r²SCAN predicts that TaNb3V [Cm] has a mean distance from Nb to its 8 nearest neighbours of 2.820 Å and a mean distance from V to its 8 nearest neighbours of 2.772 Å.
HSE06 predicts that CsCl-type NiAl (+1.5% [110]/[001] shear strain) has a lowest optical phonon at the zone centre (negative if imaginary) of 281.7 cm⁻¹.
HSE06 gives CaLaCoGa [F-43m] (remark: not the ground state) a bulk modulus of 47 GPa.
HSE06 predicts that BePb3S4 [C2/m] has a calculated smallest direct gap of 2.303 eV, a hole mass (harmonic mean over directions) of 0.430 m_e, a shear modulus (Hill average) of 15.78 GPa, a Young's modulus (Hill average) of 39.37 GPa, a Poisson's ratio (Hill average) of 0.247 and a longitudinal speed of sound in a polycrystal of 2.809 km/s.
HISS+SOC gives Pb2MgSe2Te [Immm] a calculated band gap of 0.42 eV.
r²SCAN predicts that dolomite-type SrMgC2O6 (under biaxial strain of +1% in the (0001) plane) has a calculated band gap of 5.73 eV.
rVV10 gives Sb2O3 [P21/c] (under biaxial strain of -3.6% in the (010) plane) (remark: without LO-TO splitting) a top optical phonon of 602 cm⁻¹. When unstrained Sb2O3 (Pccn) is measured, the highest zone-centre phonon is 683 cm⁻¹ (by Raman scattering).
PBEsol gives Cs2PbCl2At2 [I4/mmm] (uniaxially strained by +2% along [110]) a lowest optical phonon at the zone centre (negative if imaginary) of 18.71 cm⁻¹, a mean electronic relative permittivity of 4.103 and a long-wavelength refractive index (mean over directions) of 2.026.
r²SCAN gives CrNi4 [I4/m] (lattice fixed to that of WNi4) a mean distance to the nearest neighbour of 2.495 Å and a mean distance from the Cr site to its 12 nearest neighbours of 2.515 Å.
PBEsol gives Ga4Al2BAs7 [R3m] a lowest optical phonon at the zone centre (negative if imaginary) of 36.01 cm⁻¹.
r2SCAN+D3(BJ)-ATM predicts that Cu2InAlS4 [I-4] has an energy of formation of -0.85 eV per atom.
MACE-MPA-0 (machine-learned potential) predicts that Ba2YZrO6 [C2/m] has a volume of 16.4 Å³ per atom.
SCAN+rVV10 gives In2Ga5P3As4 [R3m] a calculated band gap of 0.51 eV.
PBEsol predicts that Ba3GaO4F [I4/mcm] has a lowest optical phonon at the zone centre (negative if imaginary) of 37.26 cm⁻¹, a mean electronic relative permittivity of 3.981, a long-wavelength refractive index (mean over directions) of 1.995 and a birefringence (extraordinary less ordinary index) of 0.008.
PET-OMat-S (machine-learned potential) predicts that MgCu2GeSe4 [I-42m] (-3% uniaxial strain along [001]) has an energy relative to the unstrained cell of 2.258 meV/atom and a uniaxial stress, positive in tension of -0.981 GPa.
r²SCAN predicts that BaCaBiTaO6 [Cm] has a lowest optical phonon at the zone centre (negative if imaginary) of -65.51 cm⁻¹.
MACE-MPA-0 (machine-learned potential) gives Na2OsZnC6N6 [Fm-3m] a longitudinal speed of sound in a polycrystal of 5.730 km/s, a transverse speed of sound in a polycrystal of 1.986 km/s and an elastic Debye temperature of 252.4 K.
r2SCAN+SOC gives MgCu2SbS4 [I-42m] a density of states within about 0.2 eV of the Fermi level of 0.406 states/eV per atom.
r²SCAN predicts that Ag has an electron-phonon coupling constant λ of 0.142 and an electrons' mean free path at 300 K of 49.32 nm. Experiment gives Ag (Fm-3m) an electron–phonon coupling constant of 0.1 (point-contact (transport-like) lambda, free-electron model, point-contact spectroscopy).
r²SCAN gives Fr3CsAt4 [Im-3m] a hole mass (harmonic mean over directions) of 0.914 m_e, a highest zone-centre vibration of the computed cell of 50.94 cm⁻¹ and an energy of mixing from FrAt and CsAt in the Pm-3m structure of 0.805 meV/atom.
r²SCAN predicts that LiZrRhSn [F-43m] has a lattice constant a of 6.442 Å, a density of 7.945 g/cm³ and a mean distance to the nearest neighbour of 2.789 Å.
rVV10 gives ZrPtSSe3 [P3m1] (under biaxial strain of +2.25% in the (0001) plane) (remark: without LO-TO splitting) a top optical phonon of 276 cm⁻¹.
PBEsol gives Ag2SnS2Se [Cmc21] a volume of 24.7 Å³ per atom.
GAM gives NaGeCl3 [R3c] a lowest optical phonon at the zone centre (negative if imaginary) of 44.19 cm⁻¹.